| Compound | Space group | System | Theory | Calculated min. direct gap [eV] | observed |
|---|---|---|---|---|---|
| cubic diamond (C) | - | - | hybrid DFT (HSE06) | 7.002 | smallest direct gap 7.3 eV (diamond) |
| Nb₂O₅ | Pbam, No. 55 | - | HSE06@PBE | 4.426 | Nb2O5 (orthorhombic T-phase, Pbam): band gap 3.42 eV (powder, UV-vis spectroscopy) |
| CdGeI₄ | Pm, No. 6 | uniaxially strained by -2.25% along [010] | HSE06@PBE | 2.933 | - |
| AlIn₂N₃ | P-3m1, No. 164 | at p = 4 GPa | DFT-PBE | 1.109 | - |